WMoSi4 (Cmmm) / DFT-PBE / GH: 185.0 GPa / aggregate Young's modulus Y (VRH): 430.0 GPa
CSi7 (P1), neutral C-on-Si antisite (C_Si) (site 7 of 7), biaxially strained by -0.75% in the ordered crystal's own (001) plane, supercell of 32 atoms, carbon-rich / DFT-r2SCAN (remark: doubtful: it includes the strain energy of another functional's geometry) / formation energy: 1.42 eV
alpha-CsCl (Pm-3m), (110) surface, 5.6 Å film / DFT (LDA) / E_vac − E_VBM: 5.70 eV [experiment: CsCl (Pm-3m): ionisation energy = 7.71 eV (photoelectric threshold)]
beta-lutetium disilicate / DFT-HSE06 / calculated band gap: 6.54 eV [experiment: optical gap = 7.15 eV (10 K, exciton peak in synchrotron VUV luminescence excitation)]